{"formula": "InGaAs2", "sg": "P-4m2, #115", "xc": "dielectric-dependent hybrid r2SCAN", "computed band gap with SOC [eV]": 0.62, "measured": "Ga0.5In0.5As (alloy, F-43m): band gap = 0.81 eV"}
{"formula": "PbSe", "sg": "Fm-3m, #225", "xc": "dielectric-dependent hybrid r2SCAN", "computed band gap with SOC [eV]": 0.40, "measured": "band gap = 0.27 eV (halite)"}
{"formula": "CuGaS2", "sg": "I-42d, #122", "xc": "HSE06", "computed band gap with SOC [eV]": 2.19, "measured": "band gap = 2.38 eV (chalcopyrite, 298 K)"}
{"formula": "ZnSe", "sg": "F-43m", "xc": "HSE06", "computed band gap with SOC [eV]": 2.35, "measured": "band gap = 2.7 eV (zincblende, 298 K)"}
{"formula": "AgGaSe2", "sg": "I-42d", "xc": "HSE06", "computed band gap with SOC [eV]": 1.41, "measured": "band gap = 1.79 eV (single crystal, 80 K, optical absorption edge)"}
{"formula": "BaSnO3", "sg": "Pm-3m", "xc": "dielectric-dependent hybrid r2SCAN", "computed band gap with SOC [eV]": 3.66, "measured": "band gap = 3.1 eV (perovskite)"}
{"formula": "AgAlTe2", "sg": "I-42d, #122", "xc": "HSE06", "computed band gap with SOC [eV]": 1.97, "measured": "band gap = 2.27 eV (chalcopyrite, 300 K)"}
{"formula": "LaScO3", "sg": "Pnma, #62", "xc": "HSE06", "computed band gap with SOC [eV]": 5.84, "measured": "band gap = 6.0 eV (onset of optical conductivity)"}